Simulation summary

formula & symmetry & system & method & remark & result & expt. \\
\hline
monoclinic S1 Sc1 Se1(001) & C2/m & 5.0 Å film & HSE06 hybrid DFT & - & surface energy 0.21 J/m² & - \\
rhombohedral Ba1 Co1 La2(11$\bar{2}$0) & R$\bar{3}$m & 8.1 Å film & r2SCAN meta-GGA & - & surface energy 0.69 J/m² & - \\
MgMnAu2 & P4/mmm & (110) surface, 4.5 Å film & DFT (PBEsol) & - & mean distance to the nearest neighbour 2.689 Å; distance between the film's outermost nuclei 2.619 Å; shortest distance between two atoms 2.656 Å & - \\
A-type Gd$_2$O$_3$ & - & - & DFT (PBEsol) & - & lattice constant a 3.705 Å; lattice constant c 5.834 Å & - \\
rhombohedral Al2 Ga3 P4 Sb1(11$\bar{2}$0) & R3m & 3.9 Å film & DFT (PBEsol) & - & ionization potential 5.53 eV & - \\
hexagonal B1 Ca3 O3 Sb1 & P6$_3$/mmc & P dopant on an O site, 1 in 18 & HSE06 hybrid DFT & - & calculated widest gap near the Fermi level 2.060 eV; calculated gap between filled and empty levels 0.350 eV; net spin moment of the cell 1 μB; largest spin moment on one atom 0.166 μB & - \\
monoclinic Al4 As8 Ga1 In3 & Pm & - & HSE06 hybrid DFT & - & density 4.687 g/cm³; mean distance to the nearest neighbour 2.485 Å; lattice constant a 7.154 Å; lattice constant b 4.123 Å; lattice constant c 13.68 Å; β of the conventional cell 100.1 ° & - \\
rhombohedral Al1 C1 Ti3 & R$\bar{3}$m & Pd dopant on an Al site, 1 in 7 & r2SCAN+rVV10 & doubtful: it includes the strain energy of another functional's geometry & substitution energy -0.10 eV & - \\
tetragonal Fe1 Sc5 Zn4 & P4/mmm & - & DFT (PBEsol) & - & lattice constant a 3.223 Å; lattice constant c 16.60 Å; density 5.220 g/cm³; mean distance to the nearest neighbour 2.799 Å; shortest distance between two atoms 2.699 Å & - \\
Ti2WB2 & P4/mbm & - & TM & - & calculated band gap 0.00 eV & - \\
monoclinic Nb1 Te4 & C2/c & Fe dopant on a Nb site, 1 in 6 & r2SCAN meta-GGA & doubtful: the moment doesn't fit the electron count, so bands are partly filled on this k-mesh & net spin moment of the cell 3.856 μB; largest spin moment on one atom 3.283 μB & - \\
delafossite ScAgO$_2$(11$\bar{2}$0) & R$\bar{3}$m & 8.0 Å film & HSE06 hybrid DFT & - & calculated band gap 3.50 eV & bulk ScAgO2 (R-3m): optical gap = 3.8 eV (powder, diffuse reflectance) \\
hexagonal Ni2 Ti1 & P6$_3$/mmc & - & DFT (PBEsol) & - & bulk modulus 203 GPa & - \\
tetragonal Ir2 La1 Mg4(100) & P4$_2$/mnm & 4.2 Å film & BEEF-vdW & - & calculated band gap 0.00 eV & - \\
monoclinic S2 Se2 Ta1 W1 & Cm & - & r2SCAN+D3(BJ) & - & lattice constant a 12.64 Å; lattice constant b 3.315 Å; lattice constant c 5.754 Å; density 8.180 g/cm³; mean distance to the nearest neighbour 2.461 Å; β of the conventional cell 98.84 ° & - \\
monoclinic In2 Te3 & C2/m & isolated sheet, 2 layers & r2SCAN+D3(BJ)-ATM & - & ionization potential 5.09 eV & - \\
1T-VS$_2$ & P$\bar{3}$m1 & Fe dopant on a vanadium site, 11.1% Fe & r2SCAN+rVV10 & doubtful: the run may have ended in a false, metastable or unconverged electronic or spin state & density of states within about 0.4 eV of the Fermi level 0.291 states/eV per atom; spin polarisation near the Fermi level 48.51 %; net spin moment of the cell 7.986 μB; largest spin moment on one atom 1.313 μB & - \\
orthorhombic Ag2 S3(100) & Fdd2 & 15.0 Å film & WC & - & electron affinity 4.39 eV & - \\
GaAlAsSb & R3m & (11-20) surface, 8.4 Å film & HSE03 & - & electron affinity 3.93 eV & - \\
monoclinic Mg3 O4 Zn1 & Cm & Li dopant on a Mg site (site 1 of 3), 1 in 12 & DFT (PBEsol) & - & substitution energy 3.58 eV & - \\
tetragonal In1 Ti3 & P4/mmm & - & DFT (PBEsol) & - & density of states within about 0.4 eV of the Fermi level 1.538 states/eV per atom & - \\
C54 TiSi$_2$(110) & Fddd & 6.2 Å film & r2SCAN+D3(BJ) & - & density of states within about 0.2 eV of the Fermi level 0.442 states/eV per atom & - \\
trigonal Ag1 Au1 Cu1 Sn1(11$\bar{2}$0) & P3m1 & 6.3 Å film & r2SCAN+D3(BJ) & doubtful: it includes the strain energy of another functional's geometry & surface energy 1.05 J/m² & - \\
BaEr2NiO5 & Immm & (100) surface, 3.7 Å film & r2SCAN meta-GGA & - & surface energy 1.14 J/m² & - \\